Li7Cu2Au2Si4 in P-42m by r2SCAN meta-GGA → V/N 13.4 Å³/atom
BaSeO3 in No. 62, no spin by r2SCAN meta-GGA → V/N 17.7 Å³/atom
ReNb2CsSe6 in No. 174 by r²SCAN+rVV10 → V/N 27.6 Å³/atom
BeNi2Li in No. 225 by r2SCAN meta-GGA → V/N 9.3 Å³/atom
ReLaCN2 in No. 123 by r2SCAN meta-GGA → V/N 12.7 Å³/atom
Ge7Si5 in P31m by r²SCAN+rVV10 → V/N 21.4 Å³/atom
MgK4Sb2 in No. 166 by r²SCAN+rVV10 → V/N 44.8 Å³/atom
NbNa3O4 in No. 12 by r2SCAN meta-GGA → V/N 12.1 Å³/atom [experimental value: volume 12.16 Å³/atom (20 K, diffraction)]